Simulation summary

Crystal, Symmetry, Theory, Remark, Average volume per atom [Å³/atom], experiment
ordered Zr1.5Ti1.5TaN, Fmmm, HSEsol, -, 16, -
Hf3BSe3, P21/m, DFT (r2SCAN), -, 20, -
Fe2Co2Ni, I4mm, CHGNet 0.3.0 (machine-learned potential), doubtful: it relaxed to a cell whose proportions differ from the given one's by over 8%, 11, -
ScCuOS, P4/nmm, MACE-MPA-0 (machine-learned potential), -, 13, -
Co3AuSn2, P-3m1, DFT (r2SCAN), -, 15, -
ordered Hf2Fe2IrRhAl1.5In0.5, Fmm2, N12, -, 14, -
Sb2Te3, C2/m, r²SCAN+D3(BJ), -, 33, "Sb2Te3 (R-3m): volume 31.97 Å³/atom (302 K, diffraction)"
Ba2Rh, P-3m1, PET-MAD-S 1.6 (machine-learned potential), -, 41, -
FePt2Ni, C2/m, DFT (PBEsol), -, 13, -
Ga3Al3Sb2PAs3, Cm, hybrid DFT (HSE06), -, 24, -
ordered BeSiAs0.5P1.5, Pm, hybrid DFT (HSE06), -, 17, -
Pt2Au, P-3m1, SG4, -, 16, -
BSe, P-3m1, r²SCAN+D3(BJ), -, 16, -
Y8Ag2Ga, C2/m, MACE-MPA-0 (machine-learned potential), -, 28, -
CaLaZn, I4mm, DFT (r2SCAN), -, 31, -
Pt8In, I4/mmm, DFT (PBEsol), -, 15, -
Cd2OS, Cm, hybrid DFT (HSE06), -, 20, -
Sc4Co5RhSn4, Pm, DFT (PBEsol), -, 16, -
Ba2CaTaO6, C2/m, SevenNet-0 (machine-learned potential), -, 16, -
Cd2Zn3HgS5Te, P1, Stillinger-Weber (force field), -, 24, -
Cu2HgSnSe3S, Cm, hybrid DFT (HSE06), -, 24, -
KHBr2, P6_3/mmc, r²SCAN+rVV10, -, 35, -
InGa3Sb4Se4Te8, Pm, r²SCAN+D3(BJ), -, 29, -
Si4C3Ge, Pm, DFT (r2SCAN), -, 12, -